Computed values

- tetragonal PTO: GW (G0W0@PBE) calculated lowest direct bandgap 3.911 eV
- monoclinic PtPdSe2S2 [P21/c], (001) in-plane biaxial strain of +1.6%, no out-of-plane cell relaxation: DFT (LDA) calculated lowest direct bandgap 0.759 eV
- trigonal KTlI2 [P-3m1]: PBE0 calculated lowest direct bandgap 4.446 eV
- tetragonal MgZn2O3 [I-4m2], biaxial ε∥ = +1.2%, (001) plane: DFT-HSE06 calculated lowest direct bandgap 3.153 eV; vs experimental value: MgZn2O3 (alloy, P63mc): band gap = 3.99 eV (film, optical transmission)